{"formula": "rock-salt CaTe", "xc": "r2SCANh", "cell volume per atom [A^3/atom]": 32.5, "lab value": "volume = 31.93 Å³/atom (diffraction)"}
{"formula": "Cu2GeO3", "sg": "Pnma, #62", "xc": "r2SCAN meta-GGA", "cell volume per atom [A^3/atom]": 11.3}
{"formula": "Al4Ir2Li", "sg": "R-3m, #166", "xc": "r2SCAN meta-GGA", "cell volume per atom [A^3/atom]": 14.9}
{"formula": "NbAlO3", "sg": "C2/m, #12", "xc": "r2SCAN meta-GGA", "cell volume per atom [A^3/atom]": 11.1}
{"formula": "In2Cs2O3", "sg": "P213, #198", "xc": "r2SCAN+rVV10", "cell volume per atom [A^3/atom]": 22.5}
{"formula": "U2Ra2O7", "sg": "Cmcm, #63", "xc": "r2SCAN+U", "cell volume per atom [A^3/atom]": 18.5}
{"formula": "Li2Y4Sc2N7", "sg": "R-3m", "xc": "r2SCAN meta-GGA", "cell volume per atom [A^3/atom]": 12.7}
{"formula": "PdKSe2", "sg": "R-3m, #166", "xc": "r2SCAN meta-GGA", "cell volume per atom [A^3/atom]": 30.1}
{"formula": "InTaSe2", "sg": "P63/mmc", "xc": "r2SCAN meta-GGA", "cell volume per atom [A^3/atom]": 23.9}
{"formula": "Y5SiTe5", "sg": "C2/m, #12", "xc": "r2SCAN+rVV10", "cell volume per atom [A^3/atom]": 30.6}
{"formula": "ZnNi3O8Se2", "sg": "R-3m, #166", "xc": "r2SCAN+U", "cell volume per atom [A^3/atom]": 12.0}
{"formula": "BiLa3Se3", "sg": "Pm-3m, #221", "xc": "r2SCAN+rVV10", "cell volume per atom [A^3/atom]": 34.7}
{"formula": "Ga2ZnGeN4", "sg": "Pmc21, #26", "xc": "r2SCAN meta-GGA", "cell volume per atom [A^3/atom]": 11.3}
{"formula": "CrBe23O24", "sg": "P3m1, #156", "xc": "r2SCAN+U", "cell volume per atom [A^3/atom]": 7.1}
{"formula": "Nb3ScO6", "sg": "R32, #155", "xc": "HSE06 hybrid DFT", "cell volume per atom [A^3/atom]": 11.9}
{"formula": "Cs2Cd2ZnSnSb4", "sg": "C222", "xc": "HSE06 hybrid DFT", "cell volume per atom [A^3/atom]": 38.9}
{"formula": "BaI2O6", "sg": "Cc, #9", "xc": "r2SCAN+rVV10", "cell volume per atom [A^3/atom]": 17.9}
{"formula": "CaSn2O4", "sg": "Imma", "xc": "r2SCAN+rVV10", "cell volume per atom [A^3/atom]": 15.2}
{"formula": "FeGeO3", "sg": "Pmma", "xc": "r2SCAN+U", "cell volume per atom [A^3/atom]": 12.1, "lab value": "FeGeO3 (C2/c): volume = 11.41 Å³/atom (diffraction)"}
{"formula": "InRh2Sc", "sg": "P63/mmc, #194", "xc": "r2SCAN meta-GGA", "cell volume per atom [A^3/atom]": 17.8}
{"formula": "VSi2", "sg": "I4/mmm, #139", "xc": "DFT (PBEsol)", "cell volume per atom [A^3/atom]": 12.5, "lab value": "VSi2 (P6422): volume = 12.82 Å³/atom (diffraction)"}
{"formula": "Pt2IrO6", "sg": "P42/mnm", "xc": "r2SCAN meta-GGA", "cell volume per atom [A^3/atom]": 10.8}
{"formula": "Sc2In2N", "sg": "R-3m", "xc": "r2SCAN meta-GGA", "cell volume per atom [A^3/atom]": 19.0}
{"formula": "CsNi2CoO6", "sg": "Cmcm", "xc": "r2SCAN+U", "cell volume per atom [A^3/atom]": 14.3}